First-principles data

Compound	Space group	Case	Method	Result	measured
tetragonal PtCuAl	I4mm, tetragonal	-	DFT (PBEsol)	D(E) averaged from about 0.2 eV below to about 0.2 eV above E$_{F}$ 0.361 states/eV per atom; mean Fermi speed 8.404 10⁵ m/s	-
hexagonal NbAs	P6$_{3}$/mmc, hexagonal	-	DFT (LDA)	D(E) averaged from about 0.2 eV below to about 0.2 eV above E$_{F}$ 0.508 states/eV per atom; mean Fermi speed 2.650 10⁵ m/s	-
hexagonal LaRhSn	P-62m, hexagonal	-	PET-OMat-S (machine-learned potential)	formation energy from the elements -0.9 eV per atom	-
monoclinic CaHfRu$_{4}$Ge$_{4}$	C2/m, monoclinic	+1.2% shear deformation between [001] and [010]	DFT (PBE)	average nearest-neighbour interatomic distance 2.550 Å; shortest bond length from Hf to its first coordination sphere 3.151 Å; d$_{max}$ from Hf to its first coordination shell 3.591 Å	-
tetragonal PbSiO$_{4}$	I4$_{1}$md, tetragonal	-	HSE06@PBE	calculated minimum vertical band gap 1.990 eV	-
hexagonal InN	P-6m2, hexagonal	-	DFT (PBEsol)	formation energy from the elements 0.5 eV per atom	InN (P63mc): formation enthalpy -4.2 kcal/mol (298 K)
ZnTe	F-43m	+2% biaxial strain in the (001) plane	SevenNet-0 (machine-learned potential)	energy relative to the unstrained structure 3.242 meV per atom; half-trace of the in-plane stress tensor (compression negative) 0.870 GPa	-
tetragonal BBiO$_{4}$	I-4, tetragonal	-	AM05	average volume per atom 14 Å3/atom	-
HfCr2N3	I4/mmm	on the lattice of HfTi2N3	DFT (PBE)	D(E) averaged from about 0.2 eV below to about 0.2 eV above E$_{F}$ 0.302 states/eV per atom; electron spin polarization in an energy window around E$_{F}$ 24.15 %; largest atomic spin magnetic moment 2.695 μ_B	-
In3Al2P5	R3m	+2.4% biaxial strain in the (0001) plane	GFN1-xTB (tight binding)	energy relative to the unstrained structure 10.54 meV per atom; half-trace of the in-plane stress tensor (compression negative) 2.838 GPa	-
orthorhombic Mg$_{2}$BiVO$_{6}$	Cmcm, orthorhombic	-	PBE+U	largest atomic spin magnetic moment 0.000 μ_B	-
monoclinic Ge$_{4}$SSe$_{2}$Te	Pm, monoclinic	-	r2SCAN+rVV10	formation energy from the elements -0.2 eV per atom	-
cubic PrO$_{2}$	-	-	DFT (PBEsol)	D(E) averaged from about 0.2 eV below to about 0.2 eV above E$_{F}$ 2.598 states/eV per atom; mean Fermi speed 0.467 10⁵ m/s; electron spin polarization in an energy window around E$_{F}$ 100 %; largest atomic spin magnetic moment 1.126 μ_B	ordered moment 0.6 μB (for Pr, low temperature, approximate value)
Lu2Si2O7	C2/m	+2.4% uniaxial strain along [100], other dimensions held	revPBE+D3	calculated minimum vertical band gap 4.844 eV	unstrained Lu2Si2O7 (C2/m): optical gap 7.15 eV (10 K, exciton peak in synchrotron VUV luminescence excitation)
tetragonal Cs$_{2}$HgF$_{4}$	I4/mmm, tetragonal	at a pressure of 2 GPa	HSE06@PBE	calculated minimum vertical band gap 5.370 eV	-
cubic Ba$_{2}$ZrSnO$_{6}$	Fm-3m, cubic	uniaxial [111] strain of +0.75%	PET-OMAD-S (machine-learned potential)	average volume per atom 14 Å3/atom	-